How well do first-principles methods describe C7H12Cl2O (P-1)?

### Volume
| source | value | notes |
|---|---|---|
| r²SCAN+rVV10 | 9.73 Å³/atom | calculated |
| measured | 10.62 Å³/atom | 180 K, diffraction |